Calculated properties

With GW (G₀W₀@r2SCAN), we obtain for monoclinic VOCl<sub>2</sub>Br in C2/m a calculated band gap of 2.52 eV.

Calculations on monoclinic Ag<sub>2</sub>HgSnSe<sub>2</sub>S<sub>2</sub> in C2 with B1WC yield a calculated band gap of 0.62 eV.

With r²SCAN, we obtain for monoclinic PbTiO<sub>3</sub> in P2<sub>1</sub>/m a calculated band gap of 3.38 eV.

With r²SCAN, we obtain for rhombohedral ordered Sn<sub>0.2</sub>Ge<sub>0.8</sub>S<sub>0.4</sub>Se<sub>0.6</sub> in R3m (remark: doubtful: it relaxed to a cell whose proportions differ from the given one's by over 8%) a calculated band gap of 0.30 eV.

Calculations on orthorhombic ordered Sc<sub>0.5</sub>In<sub>0.5</sub>N in Pmn2<sub>1</sub> with HSE06 yield a calculated band gap of 2.53 eV.

Calculations on cubic Hf<sub>3</sub>SnO<sub>8</sub> in P-43m with HSE12s+SOC yield a calculated band gap of 6.35 eV.

With HSE06+D3(BJ), we obtain for trigonal P in P-3m1 (remark: doubtful: it relaxed to a cell whose proportions differ from the given one's by over 8%) a calculated band gap of 0.00 eV. When P (orthorhombic layered black phosphorus, Cmce) is measured, the band gap is 0.3 eV (electrical measurements).

Calculations on MgTlO6I in P312 (at 4 GPa) with r2SCAN+rVV10 yield a calculated band gap of 1.14 eV.

Calculations on LaPtSn in P-6m2 (-1.2% biaxial strain in the (11-20) plane) with HSEsol yield a calculated band gap of 0.00 eV.

With LDA, we obtain for monoclinic Ca<sub>3</sub>HfZr<sub>2</sub>Sb<sub>6</sub> in Cm a calculated band gap of 0.00 eV.

With HSE06, we obtain for Cd2ZnSe3 in Imm2 a calculated band gap of 1.70 eV. In experiments on Cd2ZnSe3 (alloy, P63mc), the band gap is 1.99 eV (295 K, photoluminescence).

Calculations on K2NiF4-type Rb<sub>2</sub>ZnF<sub>4</sub> with HSE06 yield a calculated band gap of 6.73 eV.

Calculations on monoclinic Bi<sub>3</sub>SbO<sub>2</sub>S<sub>4</sub> in Cm with HISS+SOC yield a calculated band gap of 1.40 eV.

Calculations on hexagonal ZrPd<sub>2</sub>Zn in P6<sub>3</sub>/mmc with HSE06 yield a calculated band gap of 0.00 eV.

With LDA+U, we obtain for triclinic MgZnCdO<sub>3</sub> in P1 a calculated band gap of 1.22 eV.

Calculations on tetragonal Ti<sub>3</sub>TaIn<sub>2</sub> in P4/mmm with r²SCAN yield a calculated band gap of 0.00 eV.